Li7Mg (space group P-6m2, No. 187) was studied in MEAM (force field), where its volume equals 20.6 Å³/atom. ScGaAl2O6 (space group R3, No. 146) was studied in hybrid DFT (HSE06), where its computed smallest direct gap equals 5.958 eV. Within DFT (LDA), Fe5Co3Pt2 (space group P4/mmm, No. 123) ((001) in-plane biaxial strain of -2%) is found to have a magnetic moment of 1.86 μB/atom. Within Tersoff (force field), R8 Ge (space group R-3) (+0.8% biaxial strain in the (0001) plane) is found to have an energy relative to the unstrained cell of -11.08 meV/atom and a mean in-plane stress, positive in tension of 5.600 GPa. Within DFT (PBEsol), HfTaGe2Si2 (space group C2, No. 5) (in the unit cell of TiTaGe2Si2) is found to have a density of states within about 0.2 eV of the Fermi level of 0.230 states/eV per atom. MnNiV2O7 (space group C2, No. 5) was studied in DFT (PBE) (remark: not the ground state; doubtful: the gap is so narrow that the bands may be crossed or inverted), where its computed band gap equals 0.07 eV. Ga2Al2GeO8 (space group C2/m, No. 12) was studied in DFT (PBEsol), where its electron effective mass equals 0.34 m_e. Within PET-OMAD-S (machine-learned potential), PtS (space group P4_2/mmc, No. 131) (sheared by +3.6% between the [110] and [001] axes) is found to have an energy relative to the unstrained cell of 1.888 meV/atom and a shear stress of 0.812 GPa. Within PET-MAD-S 1.6 (machine-learned potential), LiTaO3 (space group P4/mbm, No. 127) is found to have an energy relative to the R3c structure of 108.5 meV/atom. Ga2SeS (space group Pmn2_1, No. 31) was studied in DFT (PBEsol), where its computed smallest direct gap equals 1.718 eV. In4Al2NSb5 (space group P3m1, No. 156) was studied in DFT (r2SCAN), where its volume equals 30.0 Å³/atom. Pb2FeCoO6 (space group Fm-3m, No. 225) was studied in DFT (r2SCAN), where its magnetic moment equals 0.60 μB/atom. ZrSi (space group P6_3/mmc, No. 194) ((0001) in-plane biaxial strain of +1.6%) was studied in DFT (r2SCAN) (remark: doubtful: the k-mesh, or the interpolation on it, may be too coarse), where its density of states within about 0.2 eV of the Fermi level equals 0.274 states/eV per atom and its mean Fermi velocity equals 5.237 10⁵ m/s. Within DFT (PBEsol), RbNaH2O2 (space group Pm) (-2% uniaxial strain along [001]) (remark: without LO-TO splitting) is found to have a highest zone-center phonon of 3713 cm-1. CoCu2Sn (space group P-6m2, No. 187) was studied in DFT (r2SCAN) (remark: not the ground state; doubtful: the run may have ended in a false, metastable or unconverged electronic or spin state), where its volume equals 16.3 Å³/atom. half-Heusler YPtBi was studied in RPBE (remark: without LO-TO splitting), where its highest zone-center phonon equals 150 cm-1. Mn7Co (space group Cmmm, No. 65) was studied in MACE-MPA-0 (machine-learned potential), where its formation energy equals -0.01 eV/atom. Within DFT (LDA), YScO3 (space group R-3c, No. 167) is found to have an energy relative to the R-3 structure of 48.59 meV/atom. Within MACE-MPA-0+D3(BJ) (machine-learned potential), HfZrS2Se2 (space group P-3m1, No. 164) (+1% uniaxial strain parallel to [1-100]) is found to have a volume of 23.6 Å³/atom. TaSi3C2Ge2 (space group P3m1, No. 156) was studied in rVV10, where its density equals 5.755 g/cm³, its mean distance to the nearest neighbour equals 2.159 Å, its lattice constant a equals 3.042 Å, its lattice constant c equals 15.64 Å and its mean distance from the Ta site to its first shell of neighbours equals 2.124 Å. Hf2GeSiO8 (space group I-4, No. 82) was studied in AM05, where its computed smallest direct gap equals 4.614 eV. As measured, unstrained CaZrO3 (Pm-3m) has a volume of 12.99 Å³/atom (diffraction). CaZrO3 (space group Cm, No. 8) ((010) in-plane biaxial strain of -2.4%) was studied in rigid-ion Morse (force field) (remark: doubtful: it relaxed to a cell whose proportions differ from the given one's by over 8%), where its volume equals 12.9 Å³/atom. Within DFT (PBE), LaScAl2O6 (space group P4/mmm, No. 123) (at a pressure of 10 GPa) is found to have a change in volume of -4.518 %. PbZnSSe (space group R3m) was studied in HSE06@PBE, where its computed smallest direct gap equals 2.199 eV.